DFT results

Crystal  Space group  Case  Theory  Remark  Result  experiment
scheelite-type hafnium orthosilicate  -  ε_biax = -1.2% in the (110) plane  MACE-MPA-0 (machine-learned potential)  -  mean atomic volume 9.8 Å³ per atom  unstrained HfSiO4 (I41/amd): volume 10.73 Å³/atom (diffraction)
AuCd-type NbPt  -  uniaxial strain ε = +0.8% along [001]  SG4  without LO-TO splitting  top zone-centre optical mode 215 cm⁻¹  -
trigonal Sr3SSe2  P-3m1, #164  -  HISS  -  frequency of the lowest Γ-point optical mode (negative values denote imaginary frequencies) 80.10 cm⁻¹  -
V2MoRe  F-43m  on the lattice of V2MoCr  PBEsol  -  calculated Eg 0.00 eV  -
CsNaMg2Sb2  P4mm  -  HSE06  -  calculated Eg 1.41 eV  -
monoclinic GaAlSe3  Cc, #9  -  PET-MAD-S 1.6+D3(BJ) (machine-learned potential)  -  mean atomic volume 24.7 Å³ per atom  -
tetragonal Ti6Ru2Zn3Cd  I4mm, #107  -  r2SCAN  -  formation energy from the elements -0.36 eV/atom  -
rhombohedral In2Ga2N3Sb  R3m, #160  -  HSE06  -  mean atomic volume 17.2 Å³ per atom  -